DFT results

Q: What does DFT-HSE06 give for Mn2Al3Ga3 in C222 (remark: doubtful: it includes the strain energy of another functional's geometry)?
A: The E_form is 0.02 eV/atom.

Task: estimate the SevenNet-0 (machine-learned potential) result for Ag2CuAu9 in C2/m (biaxially strained by +1.5% in the (100) plane).
Answer: E_strained − E_unstrained 1.727 meV per atom and average in-plane stress (tensile positive) 1.078 GPa

Task: estimate the DFT-HSE06 result for In3AuO6 in P-1 (at p = 2 GPa).
Answer: strong-absorption onset (α = 10 μm⁻¹) 3.679 eV, reflectance (589 nm) 15.45 %, n at 589 nm 2.295, extinction coefficient at 589 nm 0.000, n at 193 nm 1.786 and extinction coefficient at 193 nm 0.824

Q: What does PET-OMat-S (machine-learned potential) give for CoNi5Ir in I4mm?
A: The modulus of rigidity (Hill average) is 99.29 GPa, the aggregate Young's modulus Y (VRH) is 257.6 GPa, the elastic stiffness c11 is 361.6 GPa, the elastic stiffness c12 is 123.2 GPa, the elastic stiffness c13 is 172.0 GPa and the elastic stiffness c33 is 258.1 GPa.

Task: estimate the DFT-PBEsol result for InScGe2O7 in C2.
Answer: E_form -2.18 eV/atom

Task: estimate the r2SCAN+D3(BJ) result for SrCd4Ge3 in P4/mmm.
Answer: density of states N(E) averaged over approximately EF ± 0.2 eV 0.194 states/eV per atom

Q: What does DFT-PBEsol give for Cd2PbO4 in Pbam?
A: The bulk elastic modulus is 131 GPa.

Task: estimate the MACE-MPA-0 (machine-learned potential) result for La2YO2 in I4/mmm.
Answer: bulk elastic modulus 33 GPa

Task: estimate the SCAN result for InBi in P2/m (ordered, space group P2/m, 42% unlike pairs).
Answer: density of states N(E) averaged over approximately EF ± 0.4 eV 0.480 states/eV per atom

Q: What does DFT-HSE06 give for In2Au4SbP in I4/mmm (remark: doubtful)?
A: The density of states N(E) averaged over approximately EF ± 0.2 eV is 0.299 states/eV per atom.

Task: estimate the AM05 result for Sc2CrCu9 in P4/mmm (on the lattice of Sc2CrNi9).
Answer: net spin moment 0.35 μ_B/atom

Task: estimate the mBEEF result for NbCr5 in Cmmm.
Answer: density of states N(E) averaged over approximately EF ± 0.2 eV 0.600 states/eV per atom

Experimentally, Ni3S2 (R32) has a band gap of 0 eV (a metal, no gap).
Q: What does DFT-PBEsol give for Ni3S2 in Cmcm?
A: The calculated energy band gap is 0.00 eV.

Task: estimate the SevenNet-0 (machine-learned potential) result for BaSrCuO2F2 in Cmcm.
Answer: E_form -2.59 eV/atom

Q: What does TM give for In3GaSb4 in I-42m (remark: doubtful: it includes the strain energy of another functional's geometry)?
A: The energy difference ΔE with respect to the P-4m2 ordered configuration is -5.062 meV per atom.

Task: estimate the DFT-HSE06 result for IrCu4Ag in P3m1 (+2% strain applied along the [11-20] axis) (remark: doubtful: the average over energy may be far from the value at the Fermi level itself, and can even change the other way).
Answer: density of states N(E) averaged over approximately EF ± 0.2 eV 0.380 states/eV per atom